DFT results

| Crystal | Symmetry | Case | Method | Volume [Å³/atom] | experiment |
|---|---|---|---|---|---|
| InBi | No. 129 | +1.6% biaxial strain in the (001) plane | HSE06 | 30.9 | unstrained InBi (P4/nmm): volume = 29.88 Å³/atom (diffraction) |